Computed values

Crystal & Space group & System & Functional & Remark & Bulk modulus [GPa] & experiment \\
\hline
tetragonal CoAg7 & #139 & - & DFT-PBEsol & - & 124 & - \\
cubic LiNbRuGe & #216 & - & GAM & - & 163 & - \\
trigonal In3Se2S & #156 & - & MACE-MPA-0+D3(BJ) (machine-learned potential) & - & 28 & - \\
trigonal ZnTiF6 & #163 & - & DFT-PBEsol & - & 30 & - \\
tetragonal Rb2GeBr4 & #139 & - & DFT-PBEsol & - & 19 & - \\
monoclinic PbScAuSe3 & #11 & - & PET-OMAD-S (machine-learned potential) & doubtful: it relaxed to a cell whose proportions differ from the given one's by over 8% & 42 & - \\
monoclinic Cu3SbTe4 & #12 & - & PET-MAD-S 1.6 (machine-learned potential) & - & 50 & - \\
tetragonal ZnAu & #123 & in the unit cell of TaAu & PET-OMat-S (machine-learned potential) & - & 72 & unstrained ZnAu (Pm-3m): bulk modulus 131.5 GPa (single crystal, from measured elastic constants) \\